DFT results

Crystal, Symmetry, System, measured, Method, Remark, Result
Cs4K2SbP, P-6m2, -1% uniaxial strain along [0001], -, r2SCAN, -, "energy relative to the unstrained cell 0.344 meV/atom; uniaxial stress, positive in tension -0.208 GPa"
Ru6Ge2Si, P-62m, -, -, rMS-RPBEl, -, volume 13.5 Å³ per atom
MnBaO₂, No. 152, -, -, PBEsol, -, net magnetic moment 1.23 μB per atom
C₁₈H₈N₄O₂, No. 12, -, "volume 10.04 Å³/atom (296 K, diffraction)", HSE06+D3, -, volume 9.9 Å³ per atom
BiCu₂CeO₂Se₂, No. 99, -, -, HSE06, doubtful: it includes the strain energy of another functional's geometry, formation energy -1.49 eV per atom
Ba2Au3, R-3m, -, -, HSE06, doubtful: it includes the strain energy of another functional's geometry, formation energy -0.70 eV per atom
HfMn2Ag3, P4/mmm, -, -, r2SCAN, -, density of states within about 0.4 eV of the Fermi level 0.653 states/eV per atom; highest zone-centre vibration of the computed cell 193.3 cm⁻¹; largest spin moment on one atom 4.397 μB
ZrMgK₂Se₃S, No. 12, "C2/m ordered phase, 50% dissimilar pairs", -, LDA, -, calculated band gap 0.81 eV
CuCoS2, P63/mmc, -, -, LDA, -, volume 15.2 Å³ per atom
ordered LaZnAl₀.₇₅In₀.₂₅, No. 6, -, -, MGGAC, -, density of states within about 0.4 eV of the Fermi level 0.512 states/eV per atom
ordered Cd₀.₂₅Zn₀.₇₅O, No. 115, -, -, PBEsol, -, formation energy -1.33 eV per atom
CaMnPH, P63mc, -, -, MACE-MPA-0 (machine-learned potential), not the ground state, bulk modulus 44 GPa
BaB₂GeO₆, No. 148, -, -, DD-r2SCANH, -, calculated smallest direct gap 8.076 eV
ZrTaSnSe6, Cm, on the lattice of ZrTaSnS6, -, r2SCAN+rVV10, -, bulk modulus 71 GPa
AsS2, C2/m, -, -, GLLB-SC, -, calculated smallest direct gap 2.341 eV
V₂CuO₆, No. 2, ε_biax = -0.8% in the (001) plane, -, HSE06, -, net magnetic moment 0.11 μB per atom
CrVTa₃N₅, No. 160, -, -, HSE06, -, density of states within about 0.2 eV of the Fermi level 0.197 states/eV per atom; spin polarisation near the Fermi level -36.64 %; largest spin moment on one atom 2.522 μB
Zn₃Al₃Si₂TaO₁₄, No. 150, -, -, r2SCAN, -, mean electron effective mass 0.47 electron masses
La4RuAu3, Pmm2, -, -, r2SCAN, -, calculated band gap 0.00 eV
ordered InP₀.₂As₀.₈, No. 44, -, -, GFN1-xTB (tight binding), -, volume 27.8 Å³ per atom
Fe5GaAl2, P4/mmm, -, -, PBEsol, -, calculated band gap 0.00 eV
Ga₁₂V, No. 204, -, -, PBEsol, -, density 6.880 g/cm³; mean distance to the nearest neighbour 2.720 Å; lattice constant a 7.539 Å; mean distance from the Ga site to its 11 nearest neighbours 2.815 Å
RhRuMnGe, No. 216, ε_biax = -3% in the (001) plane, -, rMS-RPBEl, -, net magnetic moment 1.01 μB per atom
GaSc₅N₆, No. 12, -, -, HSE06, -, lattice constant a 5.464 Å; lattice constant b 9.457 Å; lattice constant c 5.461 Å; density 4.727 g/cm³; mean distance to the nearest neighbour 2.219 Å; β of the conventional cell 109.5 °
Y₄N₂STe₂, No. 12, +1.6% [001] uniaxial strain, -, HSE06, -, lattice constant a 13.93 Å; lattice constant b 4.001 Å; lattice constant c 10.55 Å; density 5.111 g/cm³; mean distance to the nearest neighbour 2.432 Å; shortest distance from Y to its first shell of neighbours 2.134 Å
cubic Mg₂Ge, -, -, smallest direct gap 1.64 eV, GW (G0W0@PBEsol), -, calculated smallest direct gap 1.768 eV
SnZr₃, No. 194, -, -, r2SCAN, -, density 7.297 g/cm³; mean distance to the nearest neighbour 3.136 Å; lattice constant a 6.312 Å; lattice constant c 5.176 Å; mean distance from the Zr site to its 12 nearest neighbours 3.162 Å
Au4AlGa3O8, P1, -, -, MACE-MPA-0 (machine-learned potential), doubtful: it relaxed to a cell whose proportions differ from the given one's by over 8%, shear modulus (Hill average) 27.62 GPa; Young's modulus (Hill average) 67.47 GPa; Poisson's ratio (Hill average) 0.221; longitudinal speed of sound in a polycrystal 3.264 km/s; transverse speed of sound in a polycrystal 1.952 km/s; elastic Debye temperature 252.7 K
ZrIr2Si2, I4/mmm, -, -, LDA, -, volume 15.0 Å³ per atom
ordered Mo₀.₅W₀.₅N₂, No. 187, -, -, PBEsol+DMFT, -, largest lasting moment of a d shell in the paramagnet 0.000 μB; largest instantaneous moment of a d shell 1.658 μB
AuCoLa₂C, No. 123, -, -, HSE06, -, volume 20.8 Å³ per atom
CSe, Pnma, -, -, r2SCAN+D3(BJ), -, hole mass (harmonic mean over directions) 2.153 m_e